First-principles data

- orthorhombic NaClO4: r2SCAN0 average volume per atom 13.0 Å^3/atom; vs observed: volume = 13.58 Å³/atom (diffraction)
- LuSc2Ni4Sb3 (P3m1): GGA-PBE average volume per atom 18.2 Å^3/atom
- Cs2LiP7 (P1): r²SCAN total magnetic moment per atom 0.00 μB/atom
- Cu7Bi2S7 (R3m): r²SCAN average volume per atom 18.6 Å^3/atom
- MnNaF4 (P2_1/c): r²SCAN average volume per atom 12.8 Å^3/atom; vs observed: volume = 12.81 Å³/atom (diffraction)
- SnTi2MgO6 (P-3): r2SCAN+rVV10 theoretical density 4.38 g cm⁻³, energy relative to competing phases 21 meV per atom, cohesive energy Ec 6.15 eV per atom
- PdK2C2 (P-3m1): r2SCAN+rVV10 theoretical density 2.97 g cm⁻³, energy relative to competing phases -6 meV per atom, cohesive energy Ec 4.38 eV per atom
- VMo4AlC4 (P3m1): r²SCAN theoretical density 7.52 g cm⁻³, energy relative to competing phases 131 meV per atom, cohesive energy Ec 6.28 eV per atom, total density of states (TDOS) at EF 0.58 per eV per atom
- TiLuO3Cl (C2/m): GGA-PBE average volume per atom 14.8 Å^3/atom
- MoCr3Mg2O8 (R-3m): r²SCAN calculated band gap Eg 1.42 eV
- BiSeI (Pnma): vdW-DF3-opt2 theoretical density 7.06 g cm⁻³, energy relative to competing phases -13 meV per atom; vs observed: density = 7.16 g/cm³ (298 K, X-ray)
- ZrH2P2O6 (P-3): HSE calculated min. direct gap 6.22 eV
- TbPdSb (P63mc): GGA-PBE theoretical density 9.37 g cm⁻³, total density of states (TDOS) at EF 0.12 per eV per atom
- BiPbTlF6 (P-3): r²SCAN ΔHf -2.43 eV per atom
- cubic BiLi3 (Fm-3m): r2SCAN+rVV10 shear modulus of elasticity 25 GPa, Young's modulus (Y) 58 GPa
- AsI3 (P-3): r2SCAN+D4 average volume per atom 40.3 Å^3/atom; vs observed: AsI3 (R-3): volume = 40.19 Å³/atom (diffraction)